Computed values

## gallium phosphide [R-3m]
DFT (PBE) results
bulk modulus: 65 GPa
experiment: GaP (F-43m): bulk modulus 89.3 GPa

## copper gallium oxide [P3m1]
MACE-MPA-0 (machine-learned potential) results
bulk modulus: 39 GPa
experiment: CuGaO2 (delafossite, R-3m): bulk modulus 202 GPa (powder)

## HfWN2 [P-6m2]
DFT (PBE) results
bulk modulus: 292 GPa

## In₃La [Pm-3m]
DFT (PBE) results
bulk modulus: 50 GPa